Simulation summary

- Pb3CdTe4 [Imma], -2.4% biaxial strain in the (100) plane: DFT (LDA) cell volume per atom 29.4 Å3/atom
- rock salt PbSe: r2SCAN+rVV10 cell volume per atom 29.0 Å3/atom [observed: volume 28.67 Å³/atom (298 K, diffraction)]